Simulation summary

Task: estimate the r2SCAN+rVV10 result for MgAgSb in F-43m.
Answer: atomic volume 24.3 Å3/atom
When MgAgSb (I-4c2) is measured, the volume is 22.27 Å³/atom (diffraction).

Q: What does DFT-PBE give for Th2Al3C4 in P3m1?
A: The atomic volume is 14.8 Å3/atom.

Q: What does DFT-r2SCAN give for LiZr5Sb3 in P63/mcm?
A: The atomic volume is 21.0 Å3/atom.

Q: What does DFT-r2SCAN give for LaMgSi in P4/nmm?
A: The atomic volume is 24.4 Å3/atom.

Q: What does DFT-r2SCAN give for RaCu2S2 in I4/mmm?
A: The atomic volume is 19.9 Å3/atom.

Q: What does DFT-r2SCAN give for V3Fe4Sn in I4/mmm?
A: The atomic volume is 13.5 Å3/atom.

Q: What does DFT-r2SCAN give for Hf2SnO6 in P2/c?
A: The atomic volume is 11.4 Å3/atom.

Task: estimate the r2SCAN+U result for NiUO4 in Imma.
Answer: atomic volume 12.1 Å3/atom